Relaxed structures from a DFT study of N on O's site in HfSiO4 (I41/amd)

They can include metastable forms and reference structures, such as a clean host or a free molecule. Learned potentials proposed many of the starting structures, and made any amorphous part.

A periodic cell (Hf42NO167Si42, charge +5), relaxed in r2SCAN with forces of up to 0.15 eV/Å left:
252
Lattice="-13.1625 0 5.9708 -6.5812 -13.1625 0 3.2906 3.2906 14.927" pbc="T T T"
O -4.59 -8.612 0.386
Si -3.301 -4.924 0.75
O -6.653 -10.104 0.967
Si -5.083 -10.043 1.44
O -3.349 -6.174 1.811
O -3.271 -3.727 1.849
O -9.857 -12.713 1.858
Si -6.576 -4.908 2.243
Hf -3.305 -1.646 2.251
N -6.666 -11.866 2.401
O -5.305 -8.704 2.62
O -7.769 -8.209 2.594
O -1.185 -1.572 2.645
O -5.366 -1.635 2.666
O -5.475 -11.337 2.8
O -7.488 -11.795 3.304
O -11.963 -11.502 3.333
O -7.793 -4.954 3.317
O -5.355 -4.916 3.314
Hf -9.996 -11.526 3.722
Si -6.592 -8.366 3.7
Hf -9.877 -4.934 3.739
Si -6.587 -1.646 3.743
Hf -3.297 -4.887 3.766
O -9.834 -9.462 4.136
O -9.874 -7.029 4.131
O -3.263 -2.836 4.145
O -3.278 -0.41 4.149
O -3.289 -7.029 4.15
O -9.875 -2.839 4.155
O -6.459 -7.108 4.716
O -6.64 -9.575 4.782
O -13.199 -9.467 4.824
O -13.178 -7.042 4.83
O -6.584 -2.871 4.812
O -6.583 -0.426 4.824
O 0.058 -0.375 4.833
Si -9.844 -8.239 5.218
Hf -13.164 -4.972 5.205
Hf -6.582 -4.952 5.194
Si -9.878 -1.633 5.243
Si -3.273 -1.626 5.238
Hf -13.162 -11.539 5.252
Hf -6.584 -11.541 5.462
O -15.321 -11.535 5.604
O -11.097 -11.511 5.639
O -8.661 -11.531 5.572
O -8.66 -4.963 5.62
O -11.097 -4.947 5.638
O -4.507 -4.931 5.622
O -2.081 -4.927 5.627
O -17.899 -11.35 6.17
O -11.067 -8.259 6.288
O -4.505 -8.281 6.293
O -8.616 -8.225 6.279
O -11.086 -1.623 6.344
O -8.657 -1.638 6.318
O -4.497 -1.636 6.302
O -2.049 -1.622 6.306
O -15.291 -8.265 6.36
Si -9.856 -11.52 6.705
Hf -13.105 -8.246 6.698
Hf -6.558 -8.218 6.727
Si -9.872 -4.962 6.709
Si -3.296 -4.933 6.711
Hf -6.568 -1.672 6.722
Si -16.379 -11.642 6.768
Hf -13.159 -1.822 6.762
O -13.193 -10.315 7.134
O -13.168 -6.197 7.131
O -6.588 -6.168 7.077
O -13.165 -3.778 7.146
O -6.599 -3.738 7.104
O -6.604 0.431 7.134
O -6.553 -10.319 7.197
O 0.023 0.431 7.213
O -16.561 -10.305 7.823
O -9.819 -10.3 7.773
O -9.872 -6.174 7.788
O -3.303 -6.156 7.78
O -9.882 -3.741 7.789
O -3.294 -3.714 7.788
O -3.255 0.431 7.779
O -9.745 0.409 7.897
Si -13.116 -11.526 8.22
Hf -9.83 -8.235 8.21
Hf -3.275 -8.221 8.216
Si -13.169 -5.006 8.228
Si -6.599 -4.955 8.178
Hf -9.838 -1.716 8.231
Hf -3.284 -1.637 8.217
Hf -16.252 -8.105 8.319
Si 0.033 1.643 8.311
O -11.901 -8.259 8.61
O -14.303 -8.237 8.646
O -7.766 -8.229 8.611
O -5.345 -8.221 8.624
O -7.793 -1.655 8.63
O -1.208 -1.661 8.648
O -11.956 -1.553 8.607
O -5.364 -1.635 8.612
O -5.383 -4.958 9.248
O -14.339 -11.488 9.309
O -11.909 -11.519 9.29
O -14.398 -4.985 9.285
O -11.953 -4.959 9.292
O -7.812 -4.953 9.266
O -1.197 1.643 9.344
O 1.248 1.651 9.371
Si -13.07 -8.244 9.729
Si -6.561 -8.229 9.706
Hf -9.88 -4.964 9.706
Hf -3.315 -4.909 9.661
Si 0.001 -1.651 9.741
Si -13.148 -1.607 9.73
Si -6.569 -1.638 9.705
Hf -3.255 1.649 9.706
Hf -16.271 -11.588 9.827
O -16.368 -9.465 10.124
O -9.844 -9.447 10.109
O -9.862 -7.02 10.111
O -3.256 -6.982 10.125
O -9.893 -2.868 10.11
O -3.296 -2.838 10.109
O -3.283 -0.409 10.109
O -9.886 -0.441 10.161
O -13.125 -9.461 10.796
O -6.573 -9.438 10.8
O -13.126 -7.018 10.784
O -6.581 -7.011 10.781
O -6.581 -2.854 10.777
O -13.16 -2.843 10.772
O -6.585 -0.413 10.779
O 0.015 -0.433 10.821
Si -16.433 -8.253 11.22
Si -9.866 -8.233 11.191
Si -3.254 -8.199 11.19
Hf -13.161 -4.941 11.199
Hf -6.615 -4.927 11.154
Si -9.884 -1.68 11.225
Si -3.295 -1.621 11.191
Hf -6.505 1.639 11.246
Hf 0.023 1.644 11.257
O -4.549 -4.85 11.536
O -17.641 -11.51 11.554
O -15.216 -11.548 11.645
O -11.104 -4.931 11.602
O -8.679 -4.937 11.598
O -2.09 -4.887 11.576
O -4.475 1.663 11.618
O -2.047 1.664 11.633
O 2.098 1.737 11.704
O -15.221 -8.223 12.286
O -11.078 -8.236 12.271
O -8.655 -8.225 12.279
O -4.498 -8.206 12.259
O -11.101 -1.666 12.299
O -8.662 -1.655 12.288
O -4.513 -1.602 12.273
O -2.083 -1.616 12.284
Si -3.336 -4.84 12.59
Hf -13.143 -8.23 12.691
Hf -6.622 -8.23 12.661
Si -9.893 -4.93 12.686
Hf -13.155 -1.685 12.74
Hf -0.013 -1.652 12.719
Hf -6.592 -1.646 12.687
Si -9.874 1.638 12.721
Si -3.262 1.684 12.701
O -13.157 -10.31 13.118
O -6.576 -10.288 13.14
O -13.171 -6.157 13.095
O -6.613 -6.163 13.091
O -13.174 -3.73 13.095
O -6.656 -3.717 13.08
O -6.564 0.427 13.117
O 0.019 0.428 13.136
O -3.402 -6.065 13.641
O -3.335 -3.652 13.717
O -16.464 -10.301 13.78
O -9.856 -10.275 13.787
O -9.896 -6.147 13.765
O -9.891 -3.718 13.774
O -9.908 0.423 13.784
O -3.283 0.47 13.782
Hf -3.41 -8.088 14.063
Si -6.721 -4.935 14.137
Hf -9.866 -8.207 14.177
Si -13.183 -4.946 14.177
Hf -9.874 -1.649 14.203
Hf -3.298 -1.551 14.159
Si -6.58 1.639 14.204
Si 0.012 1.65 14.211
O -5.335 -8.25 14.63
O -14.372 -8.235 14.582
O -11.931 -8.228 14.582
O -7.78 -8.198 14.608
O -11.948 -1.666 14.627
O -5.358 -1.666 14.608
O -7.801 -1.632 14.603
O -1.229 -1.619 14.606
O -5.5 -4.891 15.223
O -7.872 -4.957 15.272
O -14.395 -4.935 15.256
O -11.978 -4.931 15.27
O -7.797 1.633 15.291
O -5.365 1.644 15.283
O -1.201 1.651 15.294
O 1.235 1.653 15.296
Hf -3.57 -4.756 15.493
Si -13.152 -8.232 15.639
Si -6.574 -8.219 15.687
Hf -9.925 -4.921 15.673
Si -6.585 -1.644 15.679
Hf -9.854 1.658 15.736
Hf -3.294 1.67 15.687
O -16.405 -9.421 16.102
O -9.855 -9.432 16.094
O -9.884 -6.994 16.093
O -9.881 -2.855 16.103
O -3.235 -2.853 16.102
O -9.875 -0.406 16.131
O -3.305 -0.411 16.089
O -13.145 -9.44 16.742
O -13.157 -7.021 16.73
O -6.52 -7.017 16.788
O -13.168 -2.866 16.807
O -6.595 -2.865 16.759
O -6.583 -0.434 16.773
Si -9.873 -8.214 17.15
Hf -13.197 -4.927 17.152
Hf -6.645 -4.916 17.186
Si -9.882 -1.64 17.185
Hf -6.582 1.624 17.178
O -8.683 -4.961 17.6
O -11.135 -4.937 17.605
O -4.519 1.673 17.601
O -8.644 1.727 17.658
O -11.07 -8.231 18.247
O -15.232 -8.199 18.318
O -11.092 -1.664 18.28
O -8.665 -1.654 18.267
Hf -13.095 -8.245 18.523
Si -9.908 -4.958 18.665
Si -9.851 1.735 18.757
O -13.192 -6.234 19.083
O -6.63 2.922 19.136
O -13.281 -3.776 19.176
O -9.856 0.458 19.783
O -9.848 2.929 19.934
Si -13.191 -5.044 20.177
O -11.947 -1.666 20.587

A periodic cell (Hf42NO167Si42, charge +4, atomic moments summing to 0.8 μB), relaxed in r2SCAN:
252
Lattice="-13.1625 0 5.9708 -6.5812 -13.1625 0 3.2906 3.2906 14.927" pbc="T T T"
O -4.532 -8.144 0.384
Si -3.291 -4.902 0.728
O -6.378 -10.219 1.08
N -6.96 -12.699 1.431
O -9.899 -12.708 1.848
O -3.282 -6.119 1.826
O -3.292 -3.707 1.824
Si -5.295 -10.209 2.249
Si -6.573 -4.917 2.236
Hf -3.314 -1.662 2.244
O -7.503 -12.267 2.357
O -7.775 -8.208 2.584
O -1.219 -1.731 2.651
O -5.368 -1.631 2.658
O -5.351 -8.61 2.766
O -12.022 -11.51 3.329
O -7.788 -4.938 3.313
O -5.353 -4.928 3.308
O -5.342 -11.321 3.394
Hf -10.076 -11.511 3.72
Hf -9.868 -4.931 3.727
Si -6.589 -1.637 3.734
Si -6.699 -8.271 3.775
Hf -3.291 -4.897 3.751
O -9.856 -9.454 4.132
O -9.856 -7.024 4.12
O -3.306 -7.035 4.111
O -3.3 -2.843 4.142
O -3.281 -0.41 4.126
O -9.872 -2.861 4.152
O -0.014 -0.349 4.737
O -13.174 -9.467 4.812
O -6.746 -9.519 4.797
O -13.17 -7.045 4.81
O -6.533 -7.036 4.771
O -6.582 -2.855 4.81
O -6.594 -0.418 4.814
Si -9.855 -8.229 5.212
Hf -13.156 -4.987 5.196
Hf -6.583 -4.92 5.209
Si -9.871 -1.644 5.225
Si -3.282 -1.624 5.221
Hf -13.202 -11.528 5.26
Hf -6.479 -11.53 5.364
O -8.623 -11.532 5.474
O -17.752 -11.681 5.649
O -11.083 -11.513 5.623
O -11.091 -4.959 5.63
O -8.655 -4.95 5.625
O -4.506 -4.932 5.617
O -2.078 -4.928 5.617
O -15.279 -11.469 5.687
O -4.521 -8.299 6.248
O -15.259 -8.263 6.326
O -11.073 -8.242 6.285
O -8.635 -8.204 6.286
O -11.092 -1.634 6.312
O -8.664 -1.632 6.319
O -4.5 -1.623 6.294
O -2.053 -1.636 6.283
Si -9.801 -11.519 6.649
Si -16.516 -11.634 6.681
Hf -13.118 -8.252 6.691
Hf -6.577 -8.212 6.744
Si -9.871 -4.955 6.706
Si -3.292 -4.932 6.702
Hf -13.156 -1.839 6.718
Hf -6.573 -1.652 6.717
O -13.161 -10.309 7.129
O -6.538 -10.32 7.148
O -13.171 -6.205 7.127
O -6.579 -6.155 7.101
O -13.15 -3.798 7.122
O -6.591 -3.722 7.11
O -6.594 0.431 7.127
O 0.036 0.43 7.143
O -16.855 -10.298 7.703
O -9.79 -10.303 7.732
O -3.219 0.437 7.738
O -9.87 -6.167 7.789
O -3.301 -6.157 7.765
O -9.885 -3.731 7.782
O -3.289 -3.712 7.777
O -9.867 0.448 7.865
Si -13.139 -11.523 8.212
Hf -9.849 -8.235 8.197
Hf -3.279 -8.224 8.191
Hf -16.301 -8.082 8.204
Si -13.164 -5.007 8.22
Si -6.59 -4.938 8.189
Hf -9.853 -1.693 8.212
Hf -3.284 -1.635 8.196
Si 0.041 1.634 8.251
O -11.921 -8.256 8.606
O -14.337 -8.241 8.614
O -7.777 -8.235 8.606
O -5.357 -8.225 8.602
O -11.97 -1.591 8.586
O -7.8 -1.642 8.624
O -5.365 -1.631 8.607
O -1.205 -1.644 8.617
O -14.38 -11.487 9.269
O -11.92 -11.524 9.277
O -14.386 -4.957 9.284
O -11.947 -4.962 9.286
O -7.806 -4.941 9.27
O -5.374 -4.935 9.26
O -1.185 1.639 9.3
O 1.254 1.637 9.319
Hf -9.833 -11.516 9.673
Si -13.112 -8.244 9.707
Si -6.566 -8.229 9.694
Hf -9.872 -4.965 9.698
Hf -3.303 -4.914 9.663
Si -13.166 -1.635 9.704
Si -6.573 -1.637 9.698
Si 0.005 -1.645 9.71
Hf -16.337 -11.62 9.847
O -16.373 -9.477 10.063
O -9.857 -9.453 10.091
O -9.867 -7.027 10.105
O -3.304 -6.989 10.088
O -9.893 -2.881 10.102
O -3.293 -2.842 10.097
O -9.878 -0.466 10.147
O -3.28 -0.412 10.086
O -13.144 -9.46 10.778
O -6.566 -9.441 10.779
O -13.149 -7.019 10.769
O -6.582 -7.011 10.769
O -6.578 -2.853 10.773
O -13.129 -2.835 10.791
O -6.585 -0.414 10.773
O 0.015 -0.428 10.793
Si -16.443 -8.266 11.168
Si -9.873 -8.243 11.183
Si -3.311 -8.203 11.155
Hf -13.155 -4.941 11.193
Hf -6.598 -4.926 11.163
Si -9.877 -1.698 11.217
Si -3.289 -1.623 11.175
Hf -6.506 1.641 11.22
Hf 0.024 1.644 11.217
O -15.189 -11.559 11.64
O -11.092 -4.944 11.601
O -8.664 -4.944 11.596
O -4.53 -4.903 11.561
O -2.084 -4.9 11.579
O -4.471 1.658 11.602
O -2.045 1.66 11.604
O -17.598 -11.544 11.66
O 2.092 1.686 11.654
O -15.239 -8.235 12.254
O -11.086 -8.242 12.268
O -8.657 -8.237 12.266
O -4.513 -8.202 12.265
O -8.656 -1.673 12.281
O -11.097 -1.65 12.285
O -4.505 -1.61 12.259
O -2.076 -1.621 12.265
Si -3.315 -4.881 12.618
Hf -13.158 -8.229 12.684
Hf -6.613 -8.223 12.654
Si -9.877 -4.943 12.681
Hf -13.156 -1.68 12.714
Hf -6.58 -1.647 12.683
Hf 0.002 -1.643 12.683
Si -3.257 1.672 12.682
Si -9.803 1.625 12.754
O -13.151 -10.306 13.104
O -6.567 -10.277 13.118
O -13.168 -6.156 13.084
O -6.588 -6.165 13.087
O -13.167 -3.728 13.094
O -6.607 -3.723 13.085
O -6.554 0.428 13.107
O 0.022 0.44 13.117
O -3.323 -6.094 13.708
O -3.33 -3.678 13.723
O -16.408 -10.304 13.79
O -9.848 -10.285 13.772
O -9.877 -6.158 13.763
O -9.878 -3.73 13.766
O -9.833 0.411 13.811
O -3.272 0.457 13.764
Hf -3.306 -8.147 14.059
Hf -3.289 -1.58 14.15
Hf -9.881 -8.22 14.174
Si -13.173 -4.947 14.173
Si -6.633 -4.942 14.15
Hf -9.862 -1.66 14.201
Si -6.568 1.643 14.191
Si 0.012 1.663 14.188
O -14.381 -8.22 14.581
O -11.949 -8.221 14.59
O -7.775 -8.195 14.593
O -11.941 -1.652 14.601
O -5.348 -1.652 14.593
O -7.787 -1.644 14.592
O -1.219 -1.635 14.586
O -5.295 -8.234 14.666
O -14.389 -4.94 15.247
O -5.403 -4.942 15.224
O -7.817 -4.957 15.264
O -11.961 -4.941 15.258
O -7.781 1.641 15.28
O -5.352 1.651 15.268
O -1.199 1.66 15.274
O 1.233 1.675 15.28
Hf -3.391 -4.818 15.52
Si -13.171 -8.22 15.664
Si -6.575 -8.207 15.673
Hf -9.901 -4.937 15.662
Si -6.571 -1.639 15.668
Hf -9.844 1.644 15.721
Hf -3.291 1.659 15.674
O -16.457 -9.431 16.078
O -9.891 -9.437 16.092
O -9.899 -7.007 16.09
O -9.87 -2.871 16.088
O -3.25 -2.866 16.102
O -9.863 -0.428 16.116
O -3.288 -0.422 16.075
O -6.573 -2.864 16.742
O -13.175 -9.433 16.755
O -13.177 -7.009 16.758
O -6.53 -7.024 16.796
O -13.167 -2.861 16.761
O -6.575 -0.431 16.76
Si -9.947 -8.222 17.157
Hf -13.179 -4.927 17.157
Hf -6.622 -4.91 17.156
Si -9.869 -1.657 17.172
Hf -6.572 1.643 17.17
O -11.111 -4.959 17.584
O -8.667 -4.961 17.581
O -8.645 1.691 17.624
O -4.508 1.65 17.58
O -15.267 -8.194 18.228
O -11.132 -8.223 18.267
O -11.082 -1.668 18.257
O -8.652 -1.673 18.252
Hf -13.186 -8.232 18.619
Si -9.892 -4.965 18.65
Si -9.861 1.687 18.707
O -13.246 -6.175 19.117
O -13.168 -3.726 19.082
O -6.563 2.873 19.082
O -9.861 0.424 19.75
O -9.875 2.884 19.839
Si -13.203 -4.933 20.167
O -11.936 -1.642 20.568

A periodic cell (Hf16NO63Si16, charge +5), relaxed in HSE06 with forces of up to 0.26 eV/Å left:
96
Lattice="6.5812 -6.5812 5.9708 6.5812 6.5812 5.9708 -6.5812 -6.5812 5.9708" pbc="T T T"
O 1.157 -1.552 2.597
O -1.236 -1.672 2.653
Si -0.004 -1.618 3.737
Hf 3.375 1.556 3.861
O 3.214 -2.877 4.123
O 3.257 -0.463 4.176
O 0.03 -2.828 4.81
O -0.033 -0.369 4.769
Hf 0.012 -4.917 5.222
Si 3.237 -1.692 5.225
O -4.542 -5.123 5.642
O 4.584 -4.796 5.627
O 2.105 -4.979 5.661
O -2.088 -4.874 5.679
O 2.136 1.612 5.695
O 4.545 1.589 5.679
O 2.059 -1.671 6.337
O 4.467 -1.729 6.276
Si 3.341 -4.784 6.627
Hf 6.493 -1.587 6.583
Si -3.32 -5.04 6.683
Hf 0.011 -1.645 6.729
Hf 6.573 4.753 6.732
Si 3.343 1.585 6.766
O 6.766 -3.763 7.049
O -0.021 -6.128 7.097
O 0.015 -3.699 7.139
O 6.582 2.786 7.132
O 6.63 0.38 7.16
O 3.713 -6.157 7.663
O -3.7 -3.72 7.697
O 3.338 0.388 7.83
O 3.329 2.795 7.838
O -3.25 -6.115 7.866
N 5.141 -5.994 7.929
O 3.271 -3.781 7.87
Hf 3.249 -8.387 8.203
Hf -3.301 -8.23 8.204
Si -0.029 -4.927 8.183
Si 7.852 -3.687 8.206
Hf 3.264 -1.641 8.237
Si 6.602 1.588 8.241
O -1.227 -8.208 8.593
O 1.209 -8.155 8.584
O 5.38 -1.657 8.559
O 7.778 -2.07 8.686
O -1.177 -1.596 8.655
O 1.22 -1.573 8.691
O 5.268 -5.36 8.901
O 1.186 -5.002 9.274
O -1.228 -4.873 9.274
O 5.394 1.628 9.318
O 7.824 1.633 9.292
O 7.831 -4.769 9.366
Si -0.012 -8.173 9.643
Si 6.469 -1.7 9.733
Hf 3.327 1.608 9.723
Hf 9.886 1.663 9.663
Hf 3.12 -4.885 9.81
Si 0.019 -1.58 9.777
O 3.22 -9.448 10.145
O 3.283 -7.004 10.061
O 3.292 -2.86 10.144
O 9.925 -2.882 10.064
O 3.331 -0.444 10.125
O 9.881 -0.442 10.104
O 0.021 -9.387 10.715
O -0.06 -6.981 10.748
O 6.635 -0.462 10.732
O 0.03 -2.862 10.785
O 6.413 -2.928 10.767
O -0.042 -0.407 10.943
Hf 0.042 -11.423 11.059
Si 3.255 -8.196 11.191
Hf -0.002 -4.936 11.197
Si 9.888 -1.686 11.175
Si 3.282 -1.635 11.217
Hf 6.687 -4.939 11.298
O 4.525 -4.943 11.515
O 2.081 -4.916 11.638
O 4.485 -8.235 12.283
O 2.056 -8.135 12.299
O 8.672 -1.68 12.26
O 11.089 -1.733 12.275
O 2.062 -1.635 12.286
O 4.492 -1.608 12.286
Si 3.357 -4.907 12.661
Hf 6.562 -1.623 12.677
O 6.607 -6.141 13.098
O 6.631 -3.714 13.101
O 3.344 -3.711 13.742
O 3.341 -6.114 13.752
Hf 3.426 -8.101 14.178
Si 6.612 -4.927 14.168
O 5.396 -4.934 15.235
O 7.82 -4.927 15.248

A periodic cell (Hf16NO63Si16, charge +4, net moment 1 μB), relaxed in HSE06 with forces of up to 0.47 eV/Å left:
96
Lattice="6.5812 -6.5812 5.9708 6.5812 6.5812 5.9708 -6.5812 -6.5812 5.9708" pbc="T T T"
O -1.21 -1.571 2.646
O 1.181 -1.61 2.603
Si 0.015 -1.618 3.737
Hf 3.371 1.544 3.872
O 3.268 -2.881 4.116
O 3.239 -0.473 4.175
O 0.002 -2.836 4.795
O 0.028 -0.388 4.794
Hf 0.024 -4.915 5.217
Si 3.243 -1.703 5.224
O -4.561 -5.118 5.644
O 2.106 -4.907 5.616
O 4.565 -4.968 5.687
O -2.096 -4.891 5.673
O 2.126 1.628 5.702
O 4.539 1.591 5.679
O 2.063 -1.693 6.33
O 4.473 -1.694 6.272
Hf 6.489 -1.572 6.582
Si -3.329 -5.053 6.674
Si 3.299 -4.955 6.711
Hf 0.019 -1.64 6.726
Hf 6.571 4.769 6.728
Si 3.337 1.622 6.776
O -0.014 -6.127 7.096
O -0.009 -3.697 7.128
O 6.775 -3.74 7.059
O 6.632 0.396 7.147
O 6.559 2.803 7.133
O -3.686 -3.719 7.688
O 3.191 -6.171 7.784
O 3.335 -3.768 7.828
O 3.322 0.408 7.828
O 3.345 2.839 7.83
O -3.278 -6.128 7.857
N 5.797 -5.952 8.087
Hf 3.24 -8.252 8.203
Hf -3.295 -8.25 8.185
Si -0.048 -4.921 8.175
Si 7.881 -3.662 8.201
Hf 3.273 -1.664 8.228
Si 6.593 1.598 8.231
O 5.398 -1.636 8.549
O -1.235 -8.192 8.589
O 1.187 -8.195 8.587
O 7.797 -2.058 8.699
O -1.171 -1.575 8.659
O 1.219 -1.589 8.678
O 5.408 -5.341 8.982
O -1.253 -4.886 9.257
O 1.141 -4.935 9.289
O 5.391 1.621 9.313
O 7.817 1.639 9.276
O 7.858 -4.735 9.371
Si -0.026 -8.181 9.645
Hf 3.116 -4.954 9.68
Si 6.474 -1.693 9.732
Hf 3.313 1.625 9.706
Hf 9.87 1.656 9.691
Si 0.027 -1.579 9.772
O 3.236 -9.451 10.148
O 3.28 -7.02 10.113
O 3.293 -2.882 10.111
O 9.959 -2.881 10.065
O 3.325 -0.454 10.115
O 9.844 -0.452 10.094
O -0.023 -9.389 10.727
O -0.048 -6.98 10.74
O 6.64 -0.457 10.73
O 6.403 -2.92 10.76
O -0.002 -2.849 10.792
O -0.014 -0.408 10.932
Hf 0.001 -11.431 11.081
Si 3.26 -8.224 11.209
Hf 0.009 -4.924 11.189
Si 3.281 -1.663 11.19
Si 9.878 -1.686 11.175
Hf 6.661 -4.934 11.292
O 4.523 -4.959 11.487
O 2.077 -4.931 11.6
O 8.643 -1.734 12.226
O 2.054 -8.161 12.31
O 4.491 -8.246 12.295
O 2.06 -1.651 12.267
O 11.077 -1.652 12.28
O 4.488 -1.62 12.268
Si 3.345 -4.915 12.624
Hf 6.564 -1.626 12.675
O 6.588 -6.135 13.106
O 6.591 -3.719 13.097
O 3.338 -6.115 13.736
O 3.337 -3.721 13.717
Hf 3.436 -8.088 14.18
Si 6.59 -4.922 14.175
O 5.38 -4.928 15.253
O 7.796 -4.915 15.253

A periodic cell (Hf16NO63Si16, charge +3, net moment 2 μB), relaxed in HSE06 with forces of up to 0.12 eV/Å left:
96
Lattice="6.5812 -6.5812 5.9708 6.5812 6.5812 5.9708 -6.5812 -6.5812 5.9708" pbc="T T T"
O 1.18 -1.623 2.647
O -1.251 -1.731 2.682
Si -0.026 -1.626 3.738
Hf 3.369 1.557 3.886
O 3.255 -2.871 4.119
O 3.245 -0.459 4.188
O 0.011 -2.826 4.835
O -0.017 -0.38 4.789
Hf 0.013 -4.907 5.228
Si 3.24 -1.695 5.229
O 2.078 -4.906 5.637
O -4.557 -5.112 5.658
O -2.101 -4.886 5.697
O 4.501 -4.927 5.652
O 2.126 1.616 5.717
O 4.539 1.599 5.696
O 2.06 -1.683 6.334
O 4.467 -1.69 6.283
Hf 6.489 -1.548 6.574
Si -3.339 -5.043 6.695
Si 3.283 -4.955 6.723
Hf 0.014 -1.644 6.722
Si 3.336 1.619 6.793
Hf 6.544 4.882 6.753
O -0.02 -6.132 7.118
O -0.011 -3.702 7.145
O 6.803 -3.613 7.05
O 6.572 2.837 7.135
O 6.629 0.424 7.161
N 6.246 -6.109 7.389
O -3.702 -3.712 7.713
O 3.16 -6.176 7.788
O 3.339 -3.77 7.844
O 3.324 0.402 7.841
O 3.311 2.835 7.846
O -3.273 -6.117 7.879
Hf 3.263 -8.257 8.216
Hf -3.32 -8.244 8.195
Si -0.04 -4.925 8.196
Si 7.857 -3.643 8.231
Hf 3.275 -1.663 8.236
Si 6.585 1.643 8.237
O 5.664 -5.592 8.318
O -1.248 -8.196 8.601
O 1.186 -8.206 8.599
O -1.182 -1.605 8.642
O 5.397 -1.619 8.565
O 7.808 -2.039 8.748
O 1.219 -1.621 8.663
O -1.247 -4.879 9.276
O 1.158 -4.927 9.305
O 5.381 1.641 9.325
O 7.813 1.651 9.286
O 7.845 -4.71 9.405
Si -0.032 -8.198 9.657
Hf 3.142 -4.974 9.662
Hf 3.29 1.63 9.725
Hf 9.873 1.669 9.701
Si 6.468 -1.685 9.753
Si 0.021 -1.605 9.751
O 3.287 -7.025 10.113
O 3.289 -2.885 10.12
O 9.958 -2.88 10.076
O 3.314 -0.456 10.123
O 9.833 -0.446 10.097
O 3.199 -9.459 10.179
O -0.039 -9.403 10.737
O -0.049 -6.973 10.737
O 6.387 -2.922 10.776
O -0.008 -2.846 10.796
O 6.621 -0.451 10.754
O -0.019 -0.412 10.86
Hf -0.028 -11.479 11.178
Si 3.25 -8.221 11.219
Hf 0.018 -4.896 11.219
Si 3.27 -1.664 11.201
Si 9.859 -1.683 11.18
Hf 6.669 -4.943 11.31
O 4.536 -4.961 11.455
O 2.095 -4.94 11.596
O 8.619 -1.735 12.223
O 4.486 -8.253 12.297
O 2.058 -8.121 12.331
O 11.049 -1.653 12.285
O 2.054 -1.636 12.282
O 4.481 -1.615 12.276
Si 3.363 -4.91 12.615
Hf 6.555 -1.632 12.701
O 6.587 -6.142 13.126
O 6.586 -3.729 13.119
O 3.364 -6.107 13.732
O 3.352 -3.714 13.706
Hf 3.423 -8.083 14.181
Si 6.588 -4.93 14.212
O 5.369 -4.935 15.277
O 7.794 -4.932 15.285

A periodic cell (Hf16NO63Si16, charge +2, net moment 1 μB), relaxed in HSE06 with forces of up to 0.38 eV/Å left:
96
Lattice="6.5812 -6.5812 5.9708 6.5812 6.5812 5.9708 -6.5812 -6.5812 5.9708" pbc="T T T"
O -1.23 -1.621 2.648
O 1.177 -1.555 2.606
Si -0.007 -1.611 3.724
Hf 3.271 1.631 3.711
O 3.334 -2.897 4.125
O 3.271 -0.456 4.134
O 0.036 -2.85 4.775
O -0.03 -0.411 4.817
Hf 0.003 -4.916 5.234
Si 3.297 -1.678 5.208
O -4.473 -4.988 5.632
O 2.423 -4.961 5.574
O -2.043 -4.929 5.628
O 2.047 1.638 5.621
O 4.477 1.637 5.606
O 4.966 -5.477 6.294
O 2.087 -1.67 6.292
O 4.517 -1.682 6.283
Si -3.248 -4.943 6.712
Hf 0.008 -1.63 6.715
Hf 6.592 -1.599 6.712
Si 3.269 1.627 6.689
Hf 6.557 4.87 6.686
Si 3.352 -5.031 6.862
O 0.06 -6.116 7.105
N 5.923 -6.066 7.144
O 0.051 -3.716 7.096
O 6.671 -3.721 7.078
O 6.566 0.444 7.122
O 6.556 2.857 7.125
O -3.28 -6.153 7.781
O -3.297 -3.735 7.783
O 3.363 -3.748 7.801
O 3.298 0.418 7.771
O 3.291 2.832 7.778
O 3.161 -6.197 7.92
Hf 3.263 -8.276 8.226
Hf -3.295 -8.211 8.192
Si 0.001 -4.912 8.197
Hf 3.295 -1.655 8.199
Si 6.56 1.645 8.199
Si 6.48 -4.759 8.283
O -1.225 -8.177 8.6
O 1.199 -8.233 8.613
O 5.382 -1.659 8.614
O -1.2 -1.623 8.63
O 1.221 -1.619 8.617
O 7.802 -1.618 8.619
O 7.746 -4.999 9.226
O -1.233 -4.925 9.25
O 1.185 -4.886 9.299
O 5.37 1.651 9.29
O 7.769 1.652 9.289
O 5.307 -4.772 9.364
Hf 9.803 1.627 9.562
Si -0.017 -8.181 9.675
Si 0.016 -1.601 9.704
Si 6.592 -1.624 9.7
Hf 3.335 1.623 9.657
Hf 3.231 -4.943 9.767
O 3.279 -9.471 10.116
O 3.25 -2.851 10.116
O 9.845 -2.865 10.1
O 3.301 -0.425 10.099
O 9.923 -0.424 10.101
O 3.295 -7.032 10.157
O -0.02 -9.413 10.74
O -0.001 -6.99 10.771
O -0.014 -2.827 10.777
O 6.608 -2.84 10.778
O 0.056 -0.383 10.796
O 6.59 -0.401 10.77
Hf 0.179 -11.415 11.056
Si 3.296 -8.257 11.205
Hf -0.043 -4.922 11.161
Hf 6.552 -4.918 11.223
Si 3.276 -1.634 11.185
Si 9.863 -1.648 11.179
O 2.03 -4.935 11.607
O 4.471 -4.943 11.622
O 2.074 -8.258 12.271
O 4.511 -8.272 12.282
O 11.07 -1.674 12.267
O 2.059 -1.61 12.265
O 4.493 -1.639 12.259
O 8.653 -1.636 12.262
Si 3.249 -4.941 12.664
Hf 6.579 -1.622 12.67
O 6.532 -6.133 13.119
O 6.514 -3.705 13.104
O 3.256 -6.156 13.737
O 3.239 -3.725 13.735
Hf 3.303 -8.255 14.178
Si 6.528 -4.913 14.173
O 7.797 -4.891 15.203
O 5.357 -4.912 15.332
